First-principles data

| crystal | space group | case | theory | remark | result | experiment |
|---|---|---|---|---|---|---|
| Cu2NiTi | No. 11 | (001) plane strained biaxially by +1% | r2SCAN meta-GGA | - | a-axis lattice constant 5.152 Å; lattice parameter b 3.807 Å; lattice constant c 5.489 Å; mass per unit volume 7.750 g/cm^3; average nearest-neighbor distance ⟨d_NN⟩ 2.464 Å; shortest Ni–X distance (X in the first shell) 2.412 Å | - |
| In4Ga2P3As3 | P3m1 | - | r2SCAN meta-GGA | - | calculated lowest direct bandgap 0.403 eV | - |
| CuP2Si | No. 122 | - | r2SCAN meta-GGA | - | density of states N(E) averaged over approximately E_F ± 0.2 eV 0.544 states/eV per atom | - |
| Al5P2Sb3 | No. 44 | - | MACE-MPA-0 (machine-learned potential) | - | enthalpy of formation -0.30 eV/atom | - |
| Cs2O6RbRh | No. 225 | (001) plane strained biaxially by +1% | DFT (PBEsol) | - | E_strained − E_unstrained 1.039 meV atom⁻¹; half-trace of the in-plane stress tensor (compression negative) 0.897 GPa | - |
| Ga2S2SeTeZn | No. 1 | - | LAK | doubtful: it includes the strain energy of another functional's geometry | enthalpy of formation -0.79 eV/atom | - |
| NaAu3GeTe4 | P-43m | - | DFT-LDA | doubtful | density of states N(E) averaged over approximately E_F ± 0.2 eV 1.026 states/eV per atom | - |
| GaKTe2 | No. 122 | - | HSE06 hybrid DFT | - | calculated lowest direct bandgap 2.183 eV | - |
| Co4Fe5Ni | No. 83 | shear strain of +3% between the [100] and [001] directions | optPBE-vdW | - | density of states N(E) averaged over approximately E_F ± 0.2 eV 0.995 states/eV per atom; DOS spin polarization near E_F -72.32 %; maximum site-projected spin moment 2.663 μB | - |
| AsNiV | No. 62 | - | r2SCAN meta-GGA | - | enthalpy of formation -0.45 eV/atom | - |
| CSi5 | No. 155 | (0001) plane strained biaxially by -1% | N12 | - | E_strained − E_unstrained 2.838 meV atom⁻¹; half-trace of the in-plane stress tensor (compression negative) -2.852 GPa | - |
| Al2Ca2Se3Te2 | No. 164 | - | r2SCAN+D3(BJ) | - | enthalpy of formation -1.42 eV/atom | - |
| C7H9NO2S | P1 | at 2 GPa | r2SCAN+D3(BJ) | doubtful: the cell isn't fully relaxed | harmonic average of the effective mass of holes over crystal directions 2.525 m_e | - |
| Co3Hf2Re | No. 194 | - | HISS | - | calculated electronic band gap 0.00 eV | - |
| Cr2GeMnS6 | No. 146 | ordered, space group R3, 100% unlike pairs | r2SCAN-L | - | density of states N(E) averaged over approximately E_F ± 0.4 eV 0.325 states/eV per atom; DOS spin polarization near E_F 40.33 %; maximum site-projected spin moment 4.232 μB | - |
| Mn2Co4SiGe | P4/mmm | - | SevenNet-0 (machine-learned potential) | - | elastic tensor component C44 80.81 GPa; VRH Poisson's ratio 0.403; longitudinal sound velocity v_l (polycrystalline) 5.499 km/s; transverse wave speed c_T in a polycrystalline solid 2.215 km/s; Debye temperature from elastic wave velocities 331.4 K | - |
| MgNa2S4Sn | No. 111 | - | DFT (PBEsol) | - | calculated lowest direct bandgap 1.636 eV | - |
| anosovite-type tantalum(V) nitride | - | +1.5% axial strain in the [100] direction | r2SCAN meta-GGA | - | harmonic average of the effective mass of holes over crystal directions 0.570 m_e; E_strained − E_unstrained 2.435 meV atom⁻¹; σ (uniaxial, tension positive) 4.224 GPa | - |
| MgS4Ta2 | No. 44 | at a pressure of 8 GPa | TPSSh | - | calculated electronic band gap 0.61 eV | - |
| cadmium selenide | No. 166 | keeping the CdTe lattice | GLLB-SC | - | calculated lowest direct bandgap 1.797 eV | unstrained CdSe (P63mc): band gap 1.74 eV (300 K) |
| MnSn2Te4 | No. 12 | two-up, one-down spin sequence | DFT-LDA | - | magnetic moment per atom 0.16 μ_B/atom | - |
| iridium monosilicide | No. 14 | (001) plane strained biaxially by -1.2% | HSE06 hybrid DFT | - | mean atomic volume 13.4 Å³/atom | unstrained IrSi (Pnma): volume 13.99 Å³/atom (diffraction) |
| ScNb4Fe5 | P4/mmm | +2.4% uniaxial strain along [100] | r2SCAN meta-GGA | - | density of states N(E) averaged over approximately E_F ± 0.2 eV 0.699 states/eV per atom; DOS spin polarization near E_F 51.12 %; maximum site-projected spin moment 1.652 μB | - |
| O3SbSr | No. 12 | - | rSCAN | - | enthalpy of formation -2.27 eV/atom | - |
| Ba2RhSe6Zn | No. 225 | - | MACE-MPA-0 (machine-learned potential) | - | lowest zone-centre optic mode frequency (negative when imaginary) -88.23 1/cm | - |
| PdTaV | No. 99 | at a pressure of 1.5 GPa | PET-OMat-S (machine-learned potential) | - | mean atomic volume 15.6 Å³/atom | - |
| BaLi2Sb2Sr | No. 164 | - | r2SCAN meta-GGA | - | harmonic average of the effective mass of holes over crystal directions 0.233 m_e | - |
| Cu3Ti2 | No. 129 | - | DFT (PBEsol) | - | magnetic moment per atom 0.07 μ_B/atom | - |
| La2O6ScY | No. 187 | -1% axial strain in the [0001] direction | B3PW91 | - | calculated lowest direct bandgap 3.414 eV | - |
| As2La2O2TiZn | No. 115 | - | PBEsol+U | - | density of states N(E) averaged over approximately E_F ± 0.2 eV 0.461 states/eV per atom | - |
| BiMnO3 | C2/c | no spin | DFT (PBEsol) | - | density of states N(E) averaged over approximately E_F ± 0.4 eV 1.041 states/eV per atom; ΔE vs. FM start 1029 meV per Mn atom | - |
| Al2NP | No. 160 | (10-10) plane strained biaxially by +1.6% | sX-LDA | - | calculated electronic band gap 0.00 eV | - |